Crystal; Space group; System; Method; Calculated smallest direct gap [eV]; experiment
RbAuS; Cmcm; -; HSE06 hybrid DFT; 3.137; -
monoclinic Cu2GeS3; Cc; (010) surface, 5.6 Å film; HSEsol; 1.354; bulk Cu2GeS3 (Cc): band gap 1.59 eV (exciton photoluminescence)
CsInI2 (10-10) surface; P-3m1, No. 164; 9.0-Å-thick slab; r2SCAN meta-GGA; 3.039; -
Ga3AlAs4; R3m; -; r2SCAN meta-GGA; 1.194; Ga0.75Al0.25As (alloy, F-43m): band gap 1.81 eV (film, 300 K, direct, reflectivity)